Within r²SCAN+rVV10, In2AlPAs2 (Pm, monoclinic) is found to have a theoretical min. direct gap of 0.896 eV.
Within LMBJ, AgCdGaTe2Se (Cc, monoclinic) (under biaxial strain of +3% in the (100) plane) is found to have a theoretical min. direct gap of 0.943 eV.
PbHg4S2Se3 (Imm2, orthorhombic) was studied in HSE, where its theoretical min. direct gap equals 0.660 eV.
In experiments on Ba2BiTaO6 (R-3), the band gap is 3.2 eV (film, 40 nm, optical absorption). Within DD-RSH-CAM, Ba2BiTaO6 (R-3, rhombohedral) (at p = 2 GPa) is found to have a theoretical min. direct gap of 4.170 eV and a median optical excitation energy of 8.814 eV.
Si5H10N2Te2 (C2/c, monoclinic) (at p = 6 GPa) was studied in sX-LDA, where its theoretical min. direct gap equals 2.328 eV.
Within GFN1-xTB (tight binding), Mo3S4Se2 (Cm, monoclinic) (under biaxial strain of +1.5% in the (001) plane) (remark: doubtful: it relaxed to a cell whose proportions differ from the given one's by over 8%) is found to have a theoretical min. direct gap of 1.278 eV.
Pb2Al2O5 (Immm, orthorhombic) was studied in GW (G0W0 from PBEsol), where its theoretical min. direct gap equals 3.590 eV.
Within HSE, CsLiInBi (R3m, rhombohedral) is found to have a theoretical min. direct gap of 0.758 eV and a harmonic mean of the directional hole effective masses of 0.271 m_e.
Within SCAN0, Pb2AlBiO6 (Fm-3m, cubic) is found to have a theoretical min. direct gap of 2.840 eV.
Within evGW0@r²SCAN, ZrAs2O6F2 (P-3m1, trigonal) (uniaxially strained by -2.4% along [0001]) is found to have a theoretical min. direct gap of 7.252 eV.
Experiment gives unstrained ZrO2 (monoclinic, P21/c) a smallest direct gap of 5.3 eV (electron energy loss spectroscopy). polar orthorhombic ZrO2 (sheared by +4.5% between the [010] and [100] axes) was studied in mBJ, where its theoretical min. direct gap equals 4.952 eV.
Cd2Zn4S5Te (P3, trigonal) (under biaxial strain of -3% in the (0001) plane) was studied in HSE, where its theoretical min. direct gap equals 2.611 eV.
ZrSi5N8 (F-43m, cubic) (using the GeSi5N8 cell parameters) was studied in GFN1-xTB (tight binding), where its theoretical min. direct gap equals 2.136 eV.
Within GW (G0W0 from HSE06), Li2SrSnSe4 (I-42m, tetragonal) is found to have a theoretical min. direct gap of 3.370 eV.
NaAu3ZrSe2S2 (Cmm2, orthorhombic) was studied in DFT-LDA (remark: doubtful: the gap is so narrow that the bands may be crossed or inverted), where its theoretical min. direct gap equals 0.225 eV.
Ca3In3Sn2VO14 (P321, trigonal) was studied in HSE, where its theoretical min. direct gap equals 3.047 eV and its median optical excitation energy equals 8.675 eV.